Calculated properties

When Li2PbSSe2 (space group Cmc2_1) is calculated with PET-OMAD-S (machine-learned potential), the bulk modulus B0 is 27 GPa.

When La2CF2 (space group P-3m1) is calculated with WC, the calculated energy gap is 0.8 eV.

We ran HSE06 on PdSn2 (space group Fm-3m) (under uniaxial strain of +3% in the [001] direction) and found that its Fermi velocity averaged over the Fermi surface is 11.30 10⁵ m/s.

When cristobalite-type GeO2 (space group P4_12_12) (under biaxial strain of +2% in the (110) plane) is calculated with HSE06, the calculated smallest valence-to-conduction band gap at the same k-point is 5.462 eV. Experimentally, unstrained GeO2 (rutile, P42/mnm) has an optical gap of 5.35 eV (direct-allowed transition).

When Ta2O5 (space group Cmmm) (under biaxial strain of +1.2% in the (100) plane) is calculated with PBEsol, the atomic volume is 14 A^3/atom. Measurements on unstrained Ta2O5 (Pmmm) find a volume of 12.73 Å³/atom (diffraction).

We ran CHGNet 0.3.0 (machine-learned potential) on MgInGa4S8 (space group F-43m) (uniaxial [111] strain of -3%, laterally clamped) and found that its E_strained − E_unstrained is 5.356 meV atom⁻¹ and its uniaxial stress (tension positive) is -2.668 GPa.

When CuPd2Sn (space group P4/mmm) is calculated with PBEsol, the S-wave velocity of the polycrystalline material is 2.276 km/s and the Debye temperature from elastic constants is 308.4 K.

We ran PBEsol on hexagonal CrSi2 (remark: without LO-TO splitting) and found that its top zone-centre optical mode is 483 cm^-1. As measured, it has a highest zone-centre phonon of 456 cm⁻¹ (the highest Raman-active mode, at 295 K, by Raman spectroscopy, on a single crystal).

We ran mBEEF on GeGa2O4 (space group Ama2) (+2% biaxial strain in the (010) plane) and found that its calculated energy gap is 3.8 eV.

We ran PET-OMat-S (machine-learned potential) on TiRhPtAl (space group I-4m2) (on the lattice of TiCoPtAl) and found that its lowest q = 0 optical phonon frequency ν_opt (minus sign if imaginary) is 108.4 cm^-1.

When ZnMg2 (space group I4/mcm) is calculated with r2SCAN (remark: without LO-TO splitting), the top zone-centre optical mode is 255 cm^-1.

We ran HSE06 on BaMgZnGa2 (space group I-4m2) (remark: without LO-TO splitting) and found that its top zone-centre optical mode is 226 cm^-1.

When B1 CaO ((110) in-plane biaxial strain of +2%, no out-of-plane cell relaxation) is calculated with rigid-ion Morse (force field), the lowest q = 0 optical phonon frequency ν_opt (minus sign if imaginary) is 329.4 cm^-1.

When Rb2ZnGeSe4 (space group I-42m) (under biaxial strain of -2% in the (100) plane) is calculated with PET-MAD-S 1.6 (machine-learned potential), the atomic volume is 28 A^3/atom.

We ran rev-vdW-DF2 on SiC (space group P-6m2) (-0.5% uniaxial strain along [11-20]) (remark: without LO-TO splitting) and found that its top zone-centre optical mode is 1005 cm^-1. Experiment gives unstrained SiC (3-layer polytype, F-43m) a highest zone-centre phonon of 795 cm⁻¹ (Raman).

When Ca3Tl3SeS2Cl3 (space group Cm) (+2% uniaxial strain along [100]) is calculated with rVV10 (remark: without LO-TO splitting), the top zone-centre optical mode is 239 cm^-1.

We ran HSE06 on V4Mo (space group R-3m) (at 12 GPa) and found that its atomic volume is 13 A^3/atom.

When Co2LiSn (space group Fm-3m) (in the unit cell of Co2FeSn) is calculated with r2SCAN (remark: without LO-TO splitting), the top zone-centre optical mode is 413 cm^-1.

When D022 VPt3 (space group I4/mmm) (+3% biaxial strain in the (100) plane) is calculated with BEEF-vdW, the atomic volume is 16 A^3/atom. Experimentally, unstrained VPt3 (I4/mmm) has a volume of 14.36 Å³/atom (diffraction).

When In3AlSe6 (space group R3) (under biaxial strain of +0.75% in the (0001) plane) is calculated with r2SCAN, the strain perpendicular to the (0001) plane is -0.589 %.

When Ba2Cu3Se5 (space group Cmmm) is calculated with r2SCAN (remark: without LO-TO splitting), the top zone-centre optical mode is 267 cm^-1.

We ran HSE06 on LaNiCuSi2 (space group I-4m2) and found that its DOS within ~0.2 eV of EF is 0.324 states/eV per atom.

We ran LDA on PbSnSe2 (space group P4/mmm) (under biaxial strain of +0.8% in the (001) plane) and found that its lowest q = 0 optical phonon frequency ν_opt (minus sign if imaginary) is -35.44 cm^-1.

We ran SevenNet-l3i5 (machine-learned potential) on SnTaNbO6 (space group Cm) ((001) in-plane biaxial strain of +1%, no out-of-plane cell relaxation) and found that its E_strained − E_unstrained is 2.116 meV atom⁻¹ and its mean biaxial stress (tension positive) is 2.209 GPa.